Simulation summary

Crystal	Symmetry	Case	Method	Remark	Static relative permittivity	measured
ScPS2	Cm	-	r²SCAN	-	10.0	-
CaMg2H6	P4/mmm, no. 123	ε_biax = +2.4% in the (110) plane, all other strains zero	GGA-PBEsol	-	15.2	-
CdBeSSe	Pmn21, no. 31	-	r²SCAN	-	8.9	-
TiSi2C3	P63mc, no. 186	-	GGA-PBEsol	-	16.9	-
MgV2S6	C2/m, no. 12	ε_biax = +3% in the (001) plane	r²SCAN	doubtful	20.6	-
Ag2Al2SO3	Pc, no. 7	-	GGA-PBEsol	doubtful	11.5	-
ilmenite-type MgGeO3	-	under uniaxial strain of -3% in the [0001] direction, other dimensions fixed	r2SCAN+D3(BJ)	-	9.5	unstrained MgGeO3 (Pbca): static permittivity 6.8 (polycrystal, microwave dielectric measurement)
Mg2BiN3	Cmc21, no. 36	-	r2SCAN+D3(BJ)	doubtful	10.9	-
Be2C3	Pnnm, no. 58	-	GGA-PBEsol	-	13.0	-
BaCaGa4O8	Imm2, no. 44	at p = 15 GPa	r²SCAN	-	9.1	-
Ba4SbICl4	Cm, no. 8	[010] axis strained uniaxially by +1%	GGA-PBEsol	-	9.9	-
BeHgSi2P4	I-4, no. 82	-	GGA-PBEsol	-	13.8	-